Calculated properties

DFT-r2SCAN run on Sn4La3 (space group Cmcm) finished: volume = 31 Å^3/atom
DFT-PBEsol run on MAX-phase SnHf2N finished: volume = 16 Å^3/atom
DFT-r2SCAN run on Ag17Pt9As (space group R3m) finished: volume = 16 Å^3/atom
r2SCAN+rVV10 run on K2CrO4 (dipotassium chromate) (space group Pnma) finished: volume = 16 Å^3/atom; vs experiment: volume 16.84 Å³/atom (diffraction)
DFT-r2SCAN run on HfCu4Te4 (space group I-42m) finished: volume = 25 Å^3/atom
DFT-r2SCAN run on Ag2Mo2O7 (space group P-1) finished: volume = 14 Å^3/atom; vs experiment: volume 13.37 Å³/atom (diffraction)
DFT-HSE06 run on SrLiP (space group P63/mmc) finished: volume = 22 Å^3/atom
r2SCAN+rVV10 run on NbPr3O4I6 (space group P63/m) finished: volume = 28 Å^3/atom
DFT-r2SCAN run on AlPtMg2 (space group P63/mmc) finished: volume = 18 Å^3/atom
DFT-r2SCAN run on AgIr4B3 (space group Pmmm) finished: volume = 12 Å^3/atom
r2SCAN+rVV10 run on Ga5CuSe8 (space group C2) finished: volume = 23 Å^3/atom
DFT-r2SCAN run on CuFe3N (space group Pm-3m) finished: volume = 11 Å^3/atom
r2SCAN+rVV10 run on CaGeSe2 (space group P4/mmm), spin-restricted finished: volume = 24 Å^3/atom
DFT-r2SCAN run on PdF3 (palladium(II) hexafluoropalladate(IV)) (space group P321) finished: volume = 14 Å^3/atom; vs experiment: volume 13.03 Å³/atom (diffraction)
DFT-r2SCAN run on RuGd2LiO6 (space group P21/c) finished: volume = 12 Å^3/atom
DFT-HSE06 run on orthopyroxene magnesium metagermanate finished: volume = 11 Å^3/atom; vs experiment: MgGeO3 (C2/c): volume 10.88 Å³/atom (293 K, diffraction)
DFT-r2SCAN run on Al4PtOs3 (space group Pmmm) finished: volume = 14 Å^3/atom
DFT-r2SCAN run on ScLa3O6 (space group Ia-3) finished: volume = 17 Å^3/atom
DFT-r2SCAN run on PbIrEr (space group P-62m) finished: volume = 21 Å^3/atom
r2SCAN+rVV10 run on antiperovskite BiCa3N (space group Pm-3m), spin-restricted finished: volume = 23 Å^3/atom; vs experiment: BiCa3N (Pm-3m): volume 23.36 Å³/atom (diffraction)
DFT-r2SCAN run on GaMn6HfGe5 (space group P6mm) finished: volume = 14 Å^3/atom
DFT-r2SCAN run on PbGaCa2N (space group P21/m) finished: volume = 22 Å^3/atom
r2SCAN+rVV10 run on CdAg2SiTe4 (space group I-42m) finished: volume = 31 Å^3/atom
r2SCAN+rVV10 run on BeNa2B2O5 (space group C2/c) finished: volume = 10 Å^3/atom; vs experiment: volume 10.51 Å³/atom (293 K, diffraction)